DFT results

compound, space group, system, theory, volume per atom [Å³ per atom], experiment
GaInSb2, #156, "ε_[1-100] = +1%, uniaxial", PET-MAD-S 1.6+D3(BJ) (machine-learned potential), 31.6, -
TiO2, P3121, -, PET-MAD-S 1.6+D3(BJ) (machine-learned potential), 19.6, TiO2 (P42/mnm): volume = 10.41 Å³/atom (diffraction)
SnPbS2, #25, -, PET-MAD-S 1.6 (machine-learned potential), 26.4, -
δ-Ga3Ni5, -, "ε_[100] = +2%, uniaxial", WC, 11.6, unstrained Ga3Ni5 (Cmmm): volume = 11.92 Å³/atom (diffraction)
Zr2HfGeO8, #115, -, SevenNet-0 (machine-learned potential), 11.3, -
AlScP2, #156, pressurized to 4 GPa, DFT (PBE), 22.3, -
SnO2, #181, -, rigid-ion Morse (force field), 24.0, SnO2 (P42/mnm): volume = 11.92 Å³/atom (diffraction)
Bi6TeSe5, #156, +2% biaxial strain parallel to (0001), PBE+D3(BJ), 30.3, -
MoHfCN, #156, -, DFT (PBEsol), 10.7, -
WC, F-43m, -, DFT (PBE), 13.0, WC (P-6m2): volume = 10.38 Å³/atom (diffraction)
PdPtTe4, #12, -1.6% biaxial strain parallel to (001), DFT (PBEsol), 23.7, -
alpha-MoHg2O4, #15, "ε_[001] = +0.8%, uniaxial", r²SCAN+rVV10, 16.1, -